First-principles data

Q: What does RPA@r2SCAN give for CaMgSe2 (R3m)?
A: The E_form is -1.8 eV atom⁻¹.

Task: estimate the PBEsol result for PbPtS₂Se₂ (Imm2).
Answer: bulk elastic modulus 32 GPa

Task: estimate the PBEsol result for V3Fe5 (R32) (remark: doubtful).
Answer: bulk elastic modulus 217 GPa

Task: estimate the PBEsol result for TiGaTa₂C₄ (P2/m).
Answer: E_form -0.2 eV atom⁻¹

Task: estimate the HSE06 result for NiCu₃ (Cmmm).
Answer: calculated electronic band gap 0.0 eV
Experiment gives Cu0.75Ni0.25 (alloy, Fm-3m) a band gap of 0 eV (metallic, no gap).

Task: estimate the TASK result for GaAl₃N₂P₂ (Pm) (+4.5% strain applied along the [001] axis).
Answer: calculated min. direct gap 1.691 eV

Q: What does HSE06 give for Sc₂InC (R-3m)?
A: The E_form is -0.7 eV atom⁻¹.

Q: What does PBEsol give for Mg₃AgGa₂Al₃ (P-62m)?
A: The E_form is -0.1 eV atom⁻¹.

Task: estimate the HISS result for LaHS₂ (P2₁/m) (-2% strain applied along the [100] axis) (remark: without LO-TO splitting).
Answer: top zone-centre optical mode 2784 1/cm

Task: estimate the r2SCAN-L result for Ru₂Al₃ (I4/mmm).
Answer: mean atomic volume 14 Å^3/atom

Q: What does PET-OMat-S (machine-learned potential) give for Ta₂NbGeSi₅ (C2)?
A: The bulk elastic modulus is 173 GPa.

Q: What does PBEsol on HSE06 bands with spin–orbit coupling give for B₄P₂AsSb (Amm2) (remark: doubtful)?
A: The electron mobility (directional average, 300 K) is 761.2 cm²/Vs and the orientation-averaged mobility of holes at room temperature is 2482 cm²/Vs.

Task: estimate the r2SCANh result for Al4N2PAs (I-4).
Answer: calculated electronic band gap 2.1 eV

Q: What does PBEsol give for CuGeSbTe (R3m)?
A: The electronic DOS in a window of about ±0.2 eV centered on the Fermi energy is 0.205 states/eV per atom, the mean magnitude of the group velocity on the Fermi surface is 5.254 10⁵ m/s, the arithmetic mean of the Voigt and Reuss shear moduli is 21.58 GPa, the polycrystalline Young's modulus (Hill) is 57.60 GPa, the elastic stiffness constant C11 is 87.51 GPa and the elastic stiffness constant C12 is 49.42 GPa.

Task: estimate the HSE06 result for AgPtNiZn (I-4m2).
Answer: calculated electronic band gap 0.0 eV

Q: What does PBEsol give for NaAlSTe (I2₁2₁2₁) (remark: doubtful)?
A: The mh* (harmonic average over directions) is 0.507 mₑ.

Task: estimate the LDA result for BaMgPt₂In (I-4m2) (same cell size and shape as BaMgPt₂Al).
Answer: electronic DOS in a window of about ±0.2 eV centered on the Fermi energy 0.448 states/eV per atom

Q: What does r2SCAN give for CdZnGa6 (P4/mmm) (remark: without LO-TO splitting)?
A: The top zone-centre optical mode is 151 1/cm.

Q: What does SevenNet-0 (machine-learned potential) give for Ag2HgSiO4 (I-42m) (remark: without LO-TO splitting)?
A: The top zone-centre optical mode is 789 1/cm.

Task: estimate the MACE-MPA-0 (machine-learned potential) result for CuAu-type MgIn.
Answer: mean atomic volume 24 Å^3/atom
When it is measured, the volume is 23.03 Å³/atom (diffraction).

Q: What does rev-vdW-DF2 give for FePtP (P4/nmm)?
A: The E_form is -0.4 eV atom⁻¹.

Q: What does HSE06+D3(BJ) give for Hg₂Br₃I (Pmm2)?
A: The calculated electronic band gap is 2.0 eV.

Task: estimate the PBEsol result for In₃GaTeS₃ (Pm) (+1% equibiaxial strain in (001)) (remark: doubtful).
Answer: total (electronic + ionic) dielectric constant 24

Task: estimate the r2SCAN+SOC result for Ba₂Fe₂OSe₂F₂ (I4/mmm).
Answer: calculated electronic band gap 0.0 eV